When β-BiKS<sub>2</sub> is calculated with SevenNet-l3i5+D3(BJ) (machine-learned potential), the energy of formation is -0.95 eV per atom.

When the neutral Se vacancy (site 7 of 7) in a sheet of ordered SnS<sub>0.25</sub>Se<sub>1.75</sub> (36-atom cell) is calculated with DFT (PBE), the theoretical widest gap near the Fermi level is 0.753 eV and the theoretical gap between filled and empty levels is 0.000 eV.

We ran DFT-LDA on the (100) surface of In5P4As (I-4m2) (6.4 Å film) (remark: doubtful: it includes the strain energy of another functional's geometry) and found that its surface energy is 0.78 J/m².

When the (100) surface of Hf4AgCu (C2/m) (22.7 Å film) is calculated with DFT (PBEsol), the density of states within about 0.2 eV of the Fermi level is 0.995 states/eV per atom.

When neutral Al on the Pt site in CaF2-type Al<sub>2</sub>Pt (24-atom cell) is calculated with PW91, the density of states within about 0.4 eV of the Fermi level is 0.365 states/eV per atom.

We ran HSEsol on ordered Mg<sub>0.5</sub>Hg<sub>0.5</sub>S (R3m, #160) and found that its theoretical widest gap near the Fermi level is 1.648 eV and its theoretical gap between filled and empty levels is 1.648 eV.

When neutral Sb on the In site in β-tin-type InSb (I-4m2, #119) (32-atom cell) is calculated with DFT (PBEsol) (remark: doubtful), the density of states within about 0.4 eV of the Fermi level is 0.459 states/eV per atom.

We ran r2SCAN+rVV10 on C on the N site (site 5 of 6) in ordered In<sub>0.5</sub>Al<sub>0.5</sub>N (P3m1, #156) (16.7% C) (remark: doubtful) and found that its net spin moment of the cell is 0.235 μB and its largest spin moment on one atom is 0.120 μB.

When a sheet of In8Se4TeS3 is calculated with HSE06 hybrid DFT, the electron affinity is 4.15 eV.

When an atomically thin sheet of ordered SnS<sub>1.4</sub>Se<sub>0.6</sub> is calculated with DFT (PBEsol), the lattice constant a is 3.695 Å, the lattice constant b is 31.93 Å, the mean distance to the nearest neighbour is 2.594 Å, the height between the outermost atoms is 3.352 Å and the mean distance from Sn to its 6 nearest neighbours is 2.612 Å.

When neutral interstitial Cu in MoSiC<sub>2</sub> (P6<sub>3</sub>mc, #186) (32-atom cell, from the pure elements) is calculated with MACE-MPA-0 (machine-learned potential), the defect formation energy is 1.41 eV.

When the (010) ordered AlP<sub>0.2</sub>As<sub>0.8</sub> surface (Cm, #8) (8.0 Å film) is calculated with HSE06@PBE, the theoretical smallest direct gap is 2.097 eV.

We ran DFT (PBE) on the (11-20) surface of TiWN (P3m1) (6.0 Å film) and found that its work function is 3.55 eV.

We ran DFT (PBE) on P on the Si site (next to 1 C) in Si<sub>7</sub>C (P-43m, #215) (1 in 28) (remark: doubtful: it includes the strain energy of another functional's geometry) and found that its substitution energy is 0.28 eV.

When the (110) surface of CoNi2Cu3 (Pmmm) (6.2 Å film) is calculated with DFT (PBE), the theoretical band gap is 0.00 eV.

When CdHgZr2S6 (R32) is calculated with PET-MAD-S 1.6 (machine-learned potential), the bulk modulus is 89 GPa.

When a 2D slab of tetragonal BaSnF₄ (2 layers thick) is calculated with PBE+D3(BJ), the electron affinity is 2.16 eV.

When MnNaF<sub>4</sub> (P2<sub>1</sub>/c, #14) is calculated with DFT (PBE), the net moment is 0.67 μB per atom.

When V<sub>2</sub>CuO<sub>6</sub> (P-1, #2) is calculated with r2SCAN+D3(BJ)-ATM, the largest spin moment on one atom is 0.649 μB. As measured, it has an ordered moment of 0.7 μB (triclinic, for Cu, 0 K, powder neutron diffraction with NMR extrapolation).

We ran DFT-LDA on the (110) Na<sub>3</sub>Cl<sub>2</sub>Br surface (I4/mmm, #139) (11.4 Å film) (remark: doubtful: it includes the strain energy of another functional's geometry) and found that its surface energy is 0.25 J/m².

We ran HSE06+D3(BJ) on the neutral As vacancy (site 4 of 4) in AlGa<sub>5</sub>As<sub>6</sub> (R3, #146) (48-atom cell) (remark: doubtful: the k-mesh, or the interpolation on it, may be too coarse) and found that its net spin moment of the cell is 1 μB and its largest spin moment on one atom is 0.049 μB.

When Cl on the S site in Zr<sub>2</sub>CS MAX phase (12.5% Cl) is calculated with vdW-DF-cx, the density of states within about 0.4 eV of the Fermi level is 0.246 states/eV per atom.

When C on the N site (site 2 of 2) in beta-Ge<sub>3</sub>N<sub>4</sub> (1 in 16) is calculated with DFT (PBE), the net spin moment of the cell is 1 μB and the largest spin moment on one atom is 0.248 μB.

We ran HSE06@PBE on the (11-20) ordered In<sub>0.5</sub>Al<sub>0.5</sub>P<sub>0.5</sub>As<sub>0.5</sub> surface (R3m, #160) (10.3 Å film) and found that its electron affinity is 4.01 eV.

When CaFCl (P6<sub>3</sub>/mmc, #194) is calculated with HSE06@PBE, the theoretical band gap is 7.25 eV.

When the (0001) alpha-quartz SiO<sub>2</sub> surface (11.0 Å film) is calculated with HSE06@PBE, the electron affinity is 4.22 eV. In experiments on SiO2 (amorphous), the electron affinity is 0.9 eV (300 K, approximate).

When a neutral Cd vacancy in CdSiH6 (R-3) (32-atom cell) is calculated with DFT (PBE), the density of states within about 0.4 eV of the Fermi level is 0.148 states/eV per atom.

When neutral Ti on the Sn site in Ti<sub>2</sub>CSn MAX phase (32-atom cell) is calculated with DFT (PBE), the density of states within about 0.4 eV of the Fermi level is 0.575 states/eV per atom.

We ran PET-OMat-S (machine-learned potential) on Sn<sub>2</sub>GeSi<sub>9</sub> (Cm, #8) and found that its volume is 22.9 Å³ per atom.

When the (010) Au<sub>2</sub>O<sub>3</sub> surface (Fdd2, #43) (9.6 Å film) is calculated with DFT-LDA (remark: doubtful: it includes the strain energy of another functional's geometry), the surface energy is 1.62 J/m².

When Ru₂PtCoAl₂ (P4mm, tetragonal) is calculated with DFT (PBE), the lattice constant a is 2.914 Å, the lattice constant c is 9.548 Å, the density is 10.45 g/cm³, the mean distance to the nearest neighbour is 2.550 Å and the shortest distance between two atoms is 2.516 Å.

We ran DFT (PBEsol) on the (100) surface of Ni2MnGa (I4/mmm) (5.6 Å film) and found that its mean distance to the nearest neighbour is 2.439 Å, its distance between the film's outermost nuclei is 3.942 Å and its shortest distance between two atoms is 2.360 Å.